DFT results

[r²SCAN] YCuAl in #189: current spin polarization (I_maj − I_min)/(I_maj + I_min) = 0.00 %, minimum plasma frequency over all directions = 3.51 eV, largest plasma energy ħω_p along any direction = 4.39 eV, ρ × λ = 14.9 10⁻¹⁶ Ω m², product of bulk resistivity and mean free path along the most favourable axis = 11.7 10⁻¹⁶ Ω m², worst-axis ρλ product = 17.3 10⁻¹⁶ Ω m²
[G0W0@r2SCAN] Ba3Nb4O13 in #15: theoretical G0W0 band gap = 6.67 eV
[PBEsol] Ta4W in #87: ΔE_f = -0.05 eV per atom
[r²SCAN] NaMgP in #129: density ρ = 2.04 g/cm^3, energy above the convex hull of competing phases = 5 meV per atom, atomization energy per atom = 2.82 eV per atom
[r²SCAN] K2Y4Cu4Se9 in #12: theoretical minimum direct band gap = 1.09 eV
[r2SCAN+rVV10] CaAgZn in #12: bulk modulus = 56 GPa
[r²SCAN] ScNb2Al4 in I4/mmm, (112) surface: γ_surf = 1.85 J/m^2
[r²SCAN] ordered Ag2Mg0.125Zn0.875SiSe4 (211) in #82: γ_surf = 0.41 J/m^2
[r²SCAN] alpha-quartz GeO2 in #154: shear modulus of elasticity = 27 GPa, Young's modulus = 67 GPa [expt.: GeO2 (amorphous, vitreous): shear modulus = 18.9 GPa (77 K), Young's modulus = 45 GPa (77 K)]
[HSE06] Li2SrSiS4 in I-42m: theoretical E_gap = 3.78 eV [expt.: band gap = 3.94 eV (powder, 295 K, diffuse reflectance)]
[r²SCAN] Ti4ZnN2 (130) in #63: adsorption energy of intact NH3 (r²SCAN) = -1.13 eV
[a search for hops corrected in HSE06 (with a learned potential, which alone relaxed some or all structures)] Zr2N2S in P63/mmc, ion: Cu, by: interstitial, directions: 1: E_m (Cu_i, lowest-barrier path, HSE06) = 2.183 eV
[r2SCAN+rVV10] Cs2Sn2O3 in #62: density ρ = 4.99 g/cm^3, energy above the convex hull of competing phases = -51 meV per atom, atomization energy per atom = 4.06 eV per atom [expt.: density = 4.84 g/cm³ (orthorhombic)]
[HSE06] Al2SeO6 in #136: magnetic moment = 0.00 μB/atom
[r²SCAN] Cu17Sn2 in R-3m: average volume per atom = 13.0 Å3/atom
[r2SCAN+U] YMnW2O8 in #2: average volume per atom = 12.2 Å3/atom